rhombohedral Sr4As2HBr (R-3m, #166)
functional: optB88-vdW
remark: doubtful: it includes the strain energy of another functional's geometry
energy of formation: -1.37 eV per atom

monoclinic LiSeSbS (Pm, #6)
functional: DFT (r2SCAN)
energy of formation: -0.74 eV per atom

monoclinic Rb2HfCl2I4 (C2/m, #12)
functional: DFT (r2SCAN)
energy of formation: -1.78 eV per atom

hexagonal Ru2Co (P-62m, #189)
functional: DFT (r2SCAN)
energy of formation: 0.20 eV per atom

Fe2GaC (C2/m)
functional: DFT (PBEsol)
remark: not the ground state; doubtful: it relaxed to a cell whose proportions differ from the given one's by over 8%
energy of formation: -0.10 eV per atom

tetragonal In2S3 (diindium trisulfide) (I4_1md, #109)
functional: WC
remark: doubtful: it includes the strain energy of another functional's geometry
energy of formation: -0.52 eV per atom
experimental value: In2S3 (I41/amd): formation enthalpy = -360 kJ/mol, or -0.74 eV/atom (298 K, thermochemical tables)

antiferroelectric potassium cyanide
functional: DFT (r2SCAN)
energy of formation: -0.43 eV per atom
experimental value: KCN (cubic, Fm-3m): formation enthalpy = -113.4 kJ/mol (298 K)

rhombohedral InAl2CNO (R-3m, #166)
functional: DFT (PBEsol)
energy of formation: -0.90 eV per atom